Computed values

Compound & Space group & System & Method & Remark & Result & expt. \\
\hline
Ca3PBi & No. 221 & - & WC & - & average volume per atom 31 Å³ per atom & - \\
Sb2Sr2CaCu2O8 & I4/mmm & - & LDA & doubtful & density of states within about 0.4 eV of the Fermi energy 0.160 states/eV per atom & - \\
Cr4S3OBr4 & - & two-dimensional (2D) nanosheet, biaxial strain ε_∥ = +1% & LDA & - & net spin moment 1.0 Bohr magnetons per atom & - \\
cubic strontium titanium oxide & No. 221 & relaxed from Pmmm & GW (G0W0@LDA) & - & calculated minimum direct energy gap 3.772 eV & smallest direct gap 3.75 eV (cubic perovskite, Γ-Γ) \\
W3Mo & P2/m & -2.4% biaxial strain in the (100) plane, other dimensions held & EAM (force field) & - & ΔE vs. the undeformed cell 42.12 meV per atom; average in-plane stress (tensile positive) -18.74 GPa & - \\
orthorhombic platinum monosilicide & - & -2.4% biaxial strain parallel to (001) & TPSS & - & calculated band gap E_g 0.0 eV & unstrained PtSi (B31, Pnma): band gap 0 eV (a metal, no gap) \\
Ga3AlPBi3 & No. 8 & - & PBE & doubtful & density of states within about 0.2 eV of the Fermi energy 0.086 states/eV per atom & - \\
VHfTaS6 & No. 156 & - & PBE+D3(BJ) & - & E_f -1.2 eV/atom & - \\
ordered Sb2S1.5Te1.5 & No. 12 & - & LDA & - & average volume per atom 28 Å³ per atom & - \\
Cd2SeS & P-4m2 & +1% uniaxial strain along [100] & PBE+D3(BJ) & - & m_e* 0.09 m_0 & - \\
GaAl2N3 & P3m1 & +0.5% biaxial strain in the (0001) plane & PET-MAD-S 1.6 (machine-learned potential) & - & ΔE vs. the undeformed cell 0.727 meV per atom; average in-plane stress (tensile positive) 2.150 GPa & - \\
Au3Cu3Sn2 & No. 38 & +4.5% [100] uniaxial strain & PBEsol & - & density of states within about 0.2 eV of the Fermi energy 0.277 states/eV per atom; σ_uniaxial (tensile > 0) 1.597 GPa & - \\
ordered Ge0.75Si0.25 & No. 115 & shear strain of +3% between the [100] and [001] directions & PBE & - & ΔE vs. the undeformed cell 3.891 meV per atom; shear stress τ 1.771 GPa & - \\
iron distannide & No. 69 & - & PBE & - & E_f 0.0 eV/atom & - \\
ordered Hf0.25Ti0.75O2 & No. 12 & shear strain of +2.25% between the [100] and [010] directions & B3LYP & - & calculated band gap E_g 3.7 eV & - \\
ordered CaZr0.5Ti0.5O3 & No. 123 & - & PBEsol & without LO-TO splitting & highest Γ-point phonon frequency 859 cm^-1 & - \\
ordered In1.5Al0.5O3 & No. 146 & +1.6% equibiaxial strain in (0001), other strain components zero & PBE & - & average in-plane stress (tensile positive) 6.449 GPa & - \\
GeBi4Te7 & P-3m1 & +1.5% biaxial strain in the (0001) plane & LDA & - & average volume per atom 32 Å³ per atom & - \\
Ni3GeSi2 & No. 6 & - & PBEsol & - & E_f -0.4 eV/atom & - \\
Ge2ZrSiO6 & No. 25 & - & HSE06@PBE & - & calculated minimum direct energy gap 3.428 eV & - \\
ordered Al0.25In0.75As & No. 215 & shear strain of +4.5% between the [110] and [001] directions & SevenNet-0 (machine-learned potential) & - & ΔE vs. the undeformed cell 4.310 meV per atom; shear stress τ 1.085 GPa & - \\
Y2ScAlO6 & No. 148 & - & SevenNet-l3i5 (machine-learned potential) & - & min. optical phonon freq. at Γ (imag. as negative) 105.1 cm^-1 & - \\
ordered Ge0.5Si2.5N4 & No. 82 & - & PBE+D3 & - & calculated minimum direct energy gap 3.728 eV & - \\
Mo3S4Se2 & No. 156 & - & rev-vdW-DF2 & - & mass per unit volume 5.720 g/cm3; mean nearest-neighbour (NN) spacing 2.454 angstrom; unit-cell edge length a 3.210 angstrom; unit cell dimension c 18.68 angstrom; mean distance between the molybdenum site and the 6 closest atoms 2.472 angstrom & - \\
tin(II) oxide & No. 31 & - & rev-vdW-DF2 & - & energy difference ΔE with respect to the Cmce phase -39.27 meV per atom & - \\
platinum disulphide & No. 164 & - & GFN1-xTB (tight binding) & without LO-TO splitting & highest Γ-point phonon frequency 255 cm^-1 & PtS2 (P-3m1): highest zone-centre phonon 343 cm⁻¹ (film, Raman) \\
Na2NbNO6 & R32 & at 2.5 GPa & HSE06@PBE & - & calculated minimum direct energy gap 3.846 eV & - \\
ordered In0.75Ga0.25P0.25As0.75 & No. 160 & -1.5% [11-20] uniaxial strain & PBEsol & - & unit cell dimension c 41.36 angstrom; mass per unit volume 5.356 g/cm3; mean nearest-neighbour (NN) spacing 2.539 angstrom; minimum distance from As to its nearest neighbors 2.452 angstrom; longest As–X distance (X = first-shell neighbor) 2.621 angstrom; mean ε_trans 0.434 % & - \\
BiVS4 & No. 187 & - & PBE & - & calculated band gap E_g 0.0 eV & - \\
1T-niobium(IV) telluride & No. 164 & - & LDA & - & density of states within about 0.2 eV of the Fermi energy 0.669 states/eV per atom; average v_F 4.511 10⁵ m/s & - \\
AlB3N3As & P3m1 & at 2 GPa & GFN1-xTB (tight binding) & - & average volume per atom 11 Å³ per atom & - \\
ordered Hf0.5Ti0.5WSi2 & No. 6 & - & PBEsol & - & minimum distance from Ti to its nearest neighbors 2.595 angstrom; longest Ti–X distance (X = first-shell neighbor) 2.704 angstrom & - \\